Ca₂Pd₃Si (space group #166), (11-20)-plane biaxial strain: +2%
functional: HSE06
theoretical band gap E_g: 0.00 eV

RbTaF₆ (rubidium hexafluorotantalate) (space group #225), ε = +2% along [001], all other strain components zero
functional: HSE06
theoretical minimum direct energy gap: 8.785 eV

Cd₄SSeTe₂ (space group #8)
functional: r²SCAN
formation energy per atom: -0.65 eV per atom

VPt2S3Se3 (space group P3m1)
functional: rVV10
remark: without LO-TO splitting
top zone-centre optical mode: 319 cm⁻¹

monoclinic gallium(III) sulfide, -0.5% axial strain in the [010] direction
functional: PBEsol
volume: 21.3 Å3/atom
experiment: unstrained Ga2S3 (Cc): volume 21.34 Å³/atom (294 K, diffraction)

PbGe₂Te₃ (space group #8), (001)-plane biaxial strain: -2%
functional: LDA
volume: 27.4 Å3/atom

Hf₂Nb₂CN₂ (space group #44)
functional: MACE-MPA-0 (machine-learned potential)
volume: 12.9 Å3/atom

Sn₄S₂SeTe (space group #8)
functional: TASK
theoretical band gap E_g: 0.20 eV

HgGeSb₂ (space group #166)
functional: PET-OMat-S (machine-learned potential)
lowest zone-center optical phonon frequency (negative if imaginary): 59.75 cm⁻¹

RbNa₂BN₂ (space group #139), lattice fixed to that of KNa₂BN₂
functional: PBEsol
remark: without LO-TO splitting
top zone-centre optical mode: 1676 cm⁻¹

Ca₂Au₃Ga (space group #25)
functional: HSE06
volume: 22.9 Å3/atom

Hf₂Nb₅ (space group #166)
functional: AM05
DOS within ~0.2 eV of E_F: 1.528 states/eV per atom